Computed values

According to revTPSS, ditantalum pentoxide (Ta2O5) in #51 has a calculated Eg^dir of 2.717 eV. When Ta2O5 (Amm2) is measured, the band gap is 4.0 eV (powder, diffuse reflectance).
According to HSE06+D3(BJ), perfluoronaphthalene (C10F8) (P = 0.5 GPa) has a calculated Eg^dir of 4.044 eV.
According to r2SCAN meta-GGA, potassium metatantalate (KTaO3) in #148 has a calculated Eg^dir of 5.128 eV. Experiment gives KTaO3 (Pm-3m) a smallest direct gap of 4.15 eV (295 K, spectroscopic ellipsometry).
According to HSE06 hybrid DFT, Mg1 Se5 Sr4 in #139 (in the unit cell of Sr4MgS5) has a calculated Eg^dir of 2.595 eV.
At the HSE12s level, MgAg2ZrSe4 in I-4 (on the lattice of MgAg2TiSe4) shows a calculated Eg^dir of 3.127 eV, a directionally averaged hole effective mass (harmonic mean) of 1.036 m_e, a Hill shear modulus of 8.17 GPa, a Young's modulus (Voigt–Reuss–Hill average) of 23.42 GPa, an elastic tensor component C11 of 68.39 GPa and an elastic tensor component C12 of 54.54 GPa.
According to DFT (PBEsol), Pb2Cd2ZnSe5 in Cm has a calculated Eg^dir of 1.293 eV.
At the SG4 level, O9 Pb1 Ti4 in #5 (in the unit cell of PbGe4O9) shows a calculated Eg^dir of 2.760 eV.
At the r2SCAN meta-GGA level, Ba3 P1 Sb2 in #189 shows a calculated Eg^dir of 0.928 eV.
At the HSE06+D3(BJ) level, stibnite diantimony trisulfide shows a calculated Eg^dir of 1.834 eV and a median optical transition energy of 3.741 eV. Experimentally, Sb2S3 (Pnma) has a smallest direct gap of 1.72 eV (single crystal, direct, optical absorption).
At the r2SCAN+D3(BJ) level, CH7P7O4 in #7 ((100) plane strained biaxially by +2%) shows a calculated Eg^dir of 1.578 eV.
At the PBEsol+D3(BJ) level, C14H14N4O4 in P-1 (+3% biaxial strain in the (001) plane) shows a calculated Eg^dir of 1.462 eV.
At the GW (G0W0@r2SCAN) level, Al1 K1 Te2 in #84 ((001) plane strained biaxially by +3%) shows a calculated Eg^dir of 4.319 eV.
According to r2SCAN meta-GGA, PbLaAgSe3 in P21/m (on the lattice of BaLaAgSe3) has a calculated Eg^dir of 1.334 eV.
At the DFT (PBEsol) level, kyanite (Al2SiO5) shows a calculated Eg^dir of 5.645 eV. Experiment gives it a band gap of 9.4 eV (kyanite, 300 K, normal-incidence specular reflectance).
At the TASK level, La1 O9 Ta3 in #62 shows a calculated Eg^dir of 3.833 eV.
At the HSE12 level, Hg1 Pb3 S6 Sn2 in #12 (in the unit cell of Pb3Sn2HgSe6) shows a calculated Eg^dir of 1.272 eV.
At the r2SCAN+D3(BJ) level, orthorhombic benzene (C6H6) shows a calculated Eg^dir of 4.774 eV. As measured, it has a band gap of 7.6 eV (lower end of the quoted range of measured gaps).
According to HSE06 hybrid DFT, Bi4 S7 Sn1 in #8 (uniaxial strain ε = -3% along [100]) has a calculated Eg^dir of 0.899 eV, an E_strain of 3.032 meV atom⁻¹ and a σ_uniaxial (tensile > 0) of -1.004 GPa.
According to TASK, Cu4 Hf2 S1 Se5 in #6 has a calculated Eg^dir of 1.005 eV.
At the HSE06+D3(BJ) level, C12H12S4 in #14 (P = 2 GPa) shows a calculated Eg^dir of 2.144 eV.
According to DD-PBE0, H1 Hf1 I1 Te1 in #160 (under +4.5% shear between [1-100] and [0001]) has a calculated Eg^dir of 2.570 eV.
According to DD-PBE0, monoclinic NaHO in #11 has a calculated Eg^dir of 7.534 eV.
At the DFT-LDA level, Li7TaO6 in R3 (-0.5% biaxial strain in the (10-10) plane) shows a calculated Eg^dir of 4.644 eV.
According to DFT (PBEsol), PbSb2O6 in P-31m has a calculated Eg^dir of 2.391 eV.
At the HSE06 hybrid DFT level, Cd7 S1 Te6 in #160 ((0001) plane strained biaxially by +1%) shows a calculated Eg^dir of 1.234 eV, an E_strain of 1.303 meV atom⁻¹ and an average in-plane stress (tensile positive) of 0.732 GPa.
At the HSE06 hybrid DFT level, hexagonal chromium disilicide (uniaxial strain ε = -0.5% along [0001]) shows a calculated Eg^dir of 1.458 eV. In the lab, unstrained CrSi2 (P6222) shows a smallest direct gap of 0.67 eV (optical absorption).
According to HSEsol, Al1 Ga3 S2 Se2 in #156 has a calculated Eg^dir of 2.460 eV and a directionally averaged hole effective mass (harmonic mean) of 0.511 m_e.
At the HSE06 hybrid DFT level, MgHg2ZnTe4 in Pmm2 (-3% uniaxial strain along [001]) shows a calculated Eg^dir of 1.177 eV, a directionally averaged hole effective mass (harmonic mean) of 0.199 m_e, an E_strain of 2.474 meV atom⁻¹ and a σ_uniaxial (tensile > 0) of -0.788 GPa.
According to DSH+SOC, C8H20Cu2I2N4S4 in #2 (+1.5% (010) biaxial strain, out-of-plane dimension fixed) has a calculated Eg^dir of 4.974 eV.
At the B3LYP level, C6H8Cl2N2Ni in #13 (P = 3 GPa) shows a calculated Eg^dir of 3.704 eV.
At the HSE06 hybrid DFT level, Ga3 In1 P3 Sb1 in #156 shows a calculated Eg^dir of 0.223 eV.
At the GW (G0W0@r2SCAN) level, Ca2 Hf1 O4 in #139 shows a calculated Eg^dir of 5.768 eV.